monoclinic WMoSTe3 in Pm by PBEsol (remark: doubtful: it includes the strain energy of another functional's geometry) -> enthalpy of formation -0.4 eV per atom
tetragonal LaEuP2O8 in I-4m2 by HSE06 -> highest spin moment of any atom 5.936 Bohr magnetons
CaCrO4 in I41/amd, neutral Cr-on-Ca antisite, 36-atom cell by r2SCAN0 -> calculated HOMO-LUMO gap 2.105 eV, total spin magnetic moment of the cell 4 Bohr magnetons, highest spin moment of any atom 2.849 Bohr magnetons
orthorhombic indium(II) selenide (InSe) in Pnnm by PBEsol+D3 -> volume per atom 25 Å^3/atom
L10 NiCu in P4/mmm by EAM (force field) -> volume per atom 12 Å^3/atom
rhombohedral Si2CGe in R3m, point defect B_C, sublattice concentration 1/7 by TPSS (remark: doubtful: it includes the strain energy of another functional's geometry) -> substitutional energy -1.2 eV
(100)-oriented orthorhombic HFeSe2 surface in Pnma, t_film = 17.9 Å by PBE (remark: doubtful) -> electronic density of states near the Fermi level (within about 0.2 eV) 0.711 states/eV per atom
(110)-oriented half-Heusler ZrCoSb surface, t_film = 10.8 Å by MACE-MPA-0 (machine-learned potential) -> surface energy γ 1.5 J/m^2
L12 Au3Cu by PBEsol (remark: doubtful) -> avg. Fermi velocity v_F 8.190 10⁵ m/s
orthorhombic HfZrSn2O8 in Pmm2 by AM05 -> volume per atom 20 Å^3/atom
cubic La2ZnHg in Fm-3m by revPBE (remark: doubtful: it includes the strain energy of another functional's geometry) -> formation energy referenced to the Pm-3m phases of LaZn and LaHg 6.726 meV/atom
LaRhSi3 in I4mm, (100) surface, 8.5 Å film by PBEsol -> work function 4.0 eV
TaAsO5 in C2/c by PBE -> effective mass of electrons 0.74 m0
(001)-oriented monoclinic CoNiSi4 surface in C2/m, t_film = 12.9 Å by PBEsol -> electronic density of states near the Fermi level (within about 0.2 eV) 0.367 states/eV per atom
(110)-oriented tetragonal LaNi2SiGe surface in I4mm, t_film = 8.2 Å by r2SCAN -> electronic density of states near the Fermi level (within about 0.2 eV) 0.641 states/eV per atom
(10-10)-oriented hexagonal NbCu surface in P63/mmc, t_film = 3.4 Å by PBE -> electronic density of states near the Fermi level (within about 0.2 eV) 2.243 states/eV per atom
rhombohedral Ge2SiN4 in R3m, point defect In_Ge (4-fold site), sublattice concentration 1/8 by PBEsol -> lattice constant a 5.766 angstrom, lattice constant c 14.18 angstrom, average nearest-neighbor distance at the 4-coordinate dopant site 2.025 angstrom, per-atom volume change ΔV/V_0 3.588 %
tetragonal HfZrNbN3 in I4mm by PBEsol -> lattice constant a 3.162 angstrom, lattice constant c 13.48 angstrom, mass per unit volume 9.971 g/cc, average nearest-neighbor distance 2.201 angstrom, shortest interatomic contact 2.149 angstrom
(10-10)-oriented hexagonal Pd6GeSi2 surface in P-62m, t_film = 5.7 Å by optB88-vdW (remark: doubtful: it includes the strain energy of another functional's geometry) -> surface energy γ 1.6 J/m^2
Janus PtSSe, sheet, 1 monolayer by LDA -> cleaving energy 0.4 J/m^2
monoclinic CaYScTe2Se2 in P2/m by RPBE (remark: doubtful: it includes the strain energy of another functional's geometry) -> formation energy referenced to the P2/m phases of CaY2Te2Se2 and CaSc2Te2Se2 9.416 meV/atom
SnCuPF in P4/mmm, neutral Sn-on-Cu antisite, 32-atom cell, from the pure elements by r2SCAN (remark: doubtful: it includes the strain energy of another functional's geometry) -> formation enthalpy 0.7 eV
hexagonal MoPt in P-6m2, neutral point defect Pt_Mo, 36-atom supercell at -1% equibiaxial strain parallel to (0001), Pt-rich growth conditions by PET-OMAD-S (machine-learned potential) -> formation enthalpy -0.6 eV
(10-10)-oriented hexagonal HfSiC2 surface in P63mc, t_film = 5.8 Å by PBE -> surface energy γ 1.5 J/m^2
monoclinic TiGe2O6 in C2 by PBEsol -> enthalpy of formation -2.2 eV per atom
(11-20)-oriented rhombohedral In2AsSb surface in R-3m, t_film = 8.3 Å by PBE -> calculated electronic band gap 0.0 eV; vs experimental value: InAs0.50Sb0.50 (alloy, zinc blende, F-43m): band gap 0.11 eV (film, 5 K, magneto-infrared transmission)
(100)-oriented monoclinic RuNiGeSi surface in P21, t_film = 14.0 Å by r2SCAN -> work function 4.3 eV
monoclinic hafnium zirconate (HfZrO4) in P21, (001) facet, t_film = 10.5 Å by PBEsol -> ionization potential 3.8 eV
tetragonal WTiO4 in I-4m2 by PBEsol -> calculated electronic band gap 0.0 eV
Pb3STe2 in I4/mmm, (100) surface, 11.1 Å film by LDA -> ionization potential 4.5 eV
(110)-oriented orthorhombic FePt2Ni surface in Pmmm, t_film = 4.3 Å by EAM (force field) (remark: doubtful) -> surface energy γ 2.4 J/m^2
rhombohedral GaBAsSb in R3m by PBE+D3(BJ) -> effective mass of electrons 0.30 m0